Computed values

- rock salt tantalum monocarbide, [111] axis strained uniaxially by -1%: rev-vdW-DF2 average DOS within approximately ±0.2 eV of the Fermi level 0.319 states/eV per atom, mean Fermi speed 9.421 10⁵ m/s, E(ε) − E(0) 1.480 meV atom⁻¹, stress along the uniaxial loading direction (positive for tension) -4.192 GPa
- AgInCuSn (Pm), -1.2% biaxial strain in the (001) plane: DFT (PBEsol) distance from indium to the furthest atom in its first coordination sphere 3.212 Å
- Mg2Zn2STe3 (Pm, No. 6), (001) in-plane biaxial strain of +1.6%: PBE+D3(BJ) electron effective mass 0.12 mₑ
- TiVW2N2 (C2221, No. 20): PET-OMat-S (machine-learned potential) bulk elastic modulus 212 GPa
- Mn2Bi2Pb4O13 (Imm2, No. 44): PBE+U unit-cell parameter a 7.527 Å, b-axis length 7.653 Å, c-axis length 10.63 Å
- BaAlGeH (P3m1): PET-MAD-S 1.6+D3(BJ) (machine-learned potential) mean atomic volume 21.1 Å^3/atom [experimental value: volume 21.32 Å³/atom (300 K, diffraction)]
- ScGe2NbO6 (Amm2, No. 38): MACE-MPA-0 (machine-learned potential) min. optical phonon freq. at Γ (imag. as negative) 79.73 cm^-1
- Mg2ZnO3 (C2/m), C2/m order with 44% unlike pairs: DFT (r2SCAN) E − E(C2/m order, 50% unlike pairs) 1.471 meV atom⁻¹